DFT results

formula & space group & system & theory & remark & result & lab value \\
\hline
Cs2K2BeBi2 & R-3m & - & DFT (LDA) & - & computed Eg 0.26 eV & - \\
TaRuIrRh & Pmmm & on the lattice of TaRuIrCo & HISS+SOC & - & computed Eg 0.00 eV & - \\
Fe3CoPd2 & P4/mmm & - & PBEsol+DMFT & - & maximum dynamically screened moment of a d shell in the paramagnetic state 2.738 μ_B; largest instantaneous d-shell magnetic moment 2.897 μ_B & - \\
InSiTe3 & P-31m & -1.6% uniaxial strain along [1-100] & HSE06+D3 & without LO-TO splitting & top zone-centre optical mode 500 1/cm & - \\
Mg2NiCu3 & R-3m & - & hybrid DFT (HSE06) & - & N(E) within ~0.2 eV of EF 0.252 states/eV per atom & - \\
Te & P3121 & +0.5% uniaxial strain along [0001] & PBEsol+D3(BJ) & doubtful: it relaxed to a cell whose proportions differ from the given one's by over 8%; without LO-TO splitting & top zone-centre optical mode 126 1/cm & unstrained Te (trigonal, P3121): highest zone-centre phonon = 140 cm⁻¹ (300 K, Raman scattering) \\
Ba2NiCuAs2 & P-6m2 & - & DFT (r2SCAN) & doubtful & basal-plane ρe-ph at 300 K 22.93 μΩ cm; phonon-induced electrical resistivity in the c direction at 300 K 5660 μΩ cm; electron-phonon coupling constant λ 0.223; electron mean free path (EMFP) at 300 K 9.781 nm & - \\
BaZnTiSe4 & P4/nbm & - & DFT (r2SCAN) & - & orientationally averaged effective hole mass (harmonic average) 0.769 m_0 & - \\